First-principles data

compound	space group	method	result	measured
Na2MgCrF7 weberite	-	hybrid DFT (HSE06)	calculated least direct gap 5.95 eV	-
C6H3FeN2O5	C2/c	hybrid DFT (HSE06)	calculated least direct gap 2.15 eV	-
MgTa2O6	Pmn2_1	hybrid DFT (HSE06)	calculated least direct gap 4.74 eV; calculated band gap with spin-orbit coupling 4.62 eV; calculated least direct gap with spin-orbit coupling 4.69 eV	MgTa2O6 (P42/mnm): band gap 4.28 eV (absorption edge in optical transmission)
Tl2EuP4O12	I-4	hybrid DFT (HSE06)	calculated least direct gap 2.01 eV	-
KMnF3	Pnma	r²SCAN+U	calculated least direct gap 4.28 eV	-
K2BaZn2S4	C2/m	hybrid DFT (HSE06)	calculated least direct gap 3.17 eV; calculated band gap with spin-orbit coupling 3.11 eV	-
C6H2N2S2	P-1	hybrid DFT (HSE06)	calculated least direct gap 2.96 eV; calculated band gap with spin-orbit coupling 2.90 eV	-
AgGeTaO5	C2/c	hybrid DFT (HSE06)	calculated least direct gap 4.06 eV; calculated band gap with spin-orbit coupling 3.89 eV; calculated least direct gap with spin-orbit coupling 3.98 eV	-
Mg2SiO4	Fddd	DFT (r2SCAN)	calculated least direct gap 5.15 eV	Mg2SiO4 (forsterite, Pnma): band gap 8.8 eV (298 K, approximate value)
YbBi2O4I	P4/mmm	hybrid DFT (HSE06)	calculated least direct gap 2.22 eV	-
Am2O2I	C2/m	hybrid DFT (HSE06)	calculated least direct gap 0.56 eV	-
Ni2Ge(BO3)2	R-3	hybrid DFT (HSE06)	calculated least direct gap 4.03 eV	-